DFT results

antiperovskite InSc<sub>3</sub>N (space group #221), [111] axis strained uniaxially by -3%; mBEEF; volume per atom: 17.6 Å³/atom [experimental value: unstrained InSc3N (Pm-3m): volume 17.60 Å³/atom (diffraction)]
fluorite-type radium difluoride; r²SCAN+SOC; volume per atom: 21.7 Å³/atom [experimental value: volume 21.52 Å³/atom (diffraction)]
TiNbCu4 (space group Immm); GAM; volume per atom: 14.0 Å³/atom
Ag<sub>2</sub>PdNiO<sub>4</sub> (space group #10); vdW-DF-cx; volume per atom: 12.5 Å³/atom
Pb<sub>3</sub>Si<sub>2</sub> (space group #166); r²SCAN; volume per atom: 32.2 Å³/atom
Cu<sub>2</sub>PdSc<sub>2</sub> (space group #139); BEEF-vdW; volume per atom: 16.7 Å³/atom
Pt2SSeTe2 (space group R3m); rVV10; volume per atom: 23.7 Å³/atom
CsICl2 (space group R-3m); r²SCAN0; volume per atom: 35.8 Å³/atom [experimental value: volume 35.27 Å³/atom (diffraction)]
ZrBaAsPO<sub>8</sub> (space group #8), under biaxial strain of -2.4% in the (001) plane; r²SCAN; volume per atom: 15.0 Å³/atom
Mn<sub>7</sub>Pd (space group #225), under biaxial strain of -2% in the (001) plane; r²SCAN (remark: doubtful); volume per atom: 15.4 Å³/atom
HfSi5C6 (space group R3), -3% biaxial strain in the (0001) plane; CHGNet 0.3.0 (machine-learned potential); volume per atom: 10.8 Å³/atom
NbP (space group Cmcm); vdW-DF3-opt2; volume per atom: 15.3 Å³/atom